r²SCAN+rVV10 gives Cd8SbAsP2I4 in P-4 a V/N of 33 A^3/atom.
r2SCAN predicts that YAsS in Pnma has a V/N of 21 A^3/atom.
r2SCAN gives monoclinic HfO$_2$ a V/N of 12 A^3/atom. As measured, it has a volume of 11.53 Å³/atom (diffraction).
r²SCAN+U gives MgCoAlO$_4$ in P4$_1$22 a V/N of 9 A^3/atom.